First-principles data

At the LDA level, Ba4As3 (I-43d) shows an average volume per atom of 32.5 Å^3/atom. At the r2SCAN level, Mg2MnPd3Te3 (Imm2) shows a modulus of rigidity of 22 GPa and a Young's modulus E of 61 GPa. At the r2SCAN+U level, Nd3Ni2Sb3O14 (C2) shows a modulus of rigidity of 93 GPa and a Young's modulus E of 237 GPa. According to G0W0 with spin-orbit coupling, BeSiSb2 (I-42d) has a calculated energy band gap of 0.92 eV. At the r2SCAN+rVV10 level, KNbO2 (P63/mmc) shows an enthalpy of formation of -2.41 eV per atom. At the r2SCAN level, Zn2SiO4 (zinc silicate) (I-42d) shows an enthalpy of formation of -2.24 eV per atom. In experiments on Zn2SiO4 (trigonal, R-3), the formation enthalpy is -1642 kJ/mol, or -2.431 eV/atom. At the r2SCAN level, GeSiB5 (C2) shows a total magnetic moment per atom of 0.00 μB per atom. At the r2SCAN level, the TiSi5O12 (101) surface (C2) shows a surface energy σ of 1.12 J/m^2. At the strained cells' stresses (r2SCAN+rVV10) level, Cd2AuGaTe4 (I-42m) (temperature: 600, bands: hse06, carriers: holes, doping: 19) shows a P-wave modulus M as provided to AMSET of 71 GPa. According to r2SCAN+rVV10, Ba2CeS4 (Pbam) has a compression modulus of 49 GPa. At the r2SCAN+rVV10 level, the Mg4Se3S (01-15) surface (R-3m) shows a surface energy σ of 0.67 J/m^2. According to r2SCAN, Sr2AlRhO6 (Fm-3m) has an enthalpy of formation of -2.42 eV per atom. At the r2SCAN level, antifluorite diberyllium boride shows a modulus of rigidity of 121 GPa and a Young's modulus E of 286 GPa. Experiment gives it a shear modulus of 123 GPa (ceramic, ultrasonic velocity). According to r2SCAN, K7GaSbP (C2/m) has a density of 1.49 g/cc, a cohesive energy of 1.80 eV per atom and a N(E_F) of 0.349 per eV per atom. According to r2SCAN+rVV10, the (010) surface of Ga3AsS3 (Cm) has a surface energy σ of 0.61 J/m^2. At the r2SCAN level, Ti2Nb2W2Zn (I4/mmm) shows a total magnetic moment per atom of 0.00 μB per atom. According to r2SCAN, the Pt5SiSb (112) surface (P4/mmm) has a surface energy σ of 1.30 J/m^2. According to r2SCAN, HfTiO4 (hafnium titanate) (P21/c) has an ε(0) of 29.6. In the lab, HfTiO4 (alloy, Pbcn) shows a static permittivity of 33 (293 K, dielectric measurement at 1 kHz). According to r2SCAN+rVV10, BiAsSe3 (Pnma) has a density of 6.45 g/cc, an energy above the lowest-energy combination of other phases of 41 meV per atom and a cohesive energy of 2.99 eV per atom. At the r2SCAN level, Ni3In2S2 (R-3m) (spin-orbit: if heavy) shows a ρ(300 K) for 8 nm × 8 nm wire (r2SCAN, SOC-corrected where applicable) of 39.2 μΩ cm. According to optB88-vdW, Sr2Sn (Pnma) has a density of 4.35 g/cc and an energy above the lowest-energy combination of other phases of -61 meV per atom. In the lab, it shows a density of 4.29 g/cm³ (NiSiTi type, X-ray diffraction). At the r2SCAN level, RuRh3Be16Al4 (Pm) shows an average volume per atom of 9.4 Å^3/atom. According to HSE06, normal spinel magnesium gallate (temperature: 300) has a HSE06 lattice thermal conductivity κ_lat in the c direction at 300 K from the phonon Boltzmann equation of 22.40 W/mK. When it is measured, the thermal conductivity is 16.26 W/(m K) (spinel, single crystal, 298 K). At the r2SCAN level, L10-ordered MnGa shows an average volume per atom of 14.1 Å^3/atom.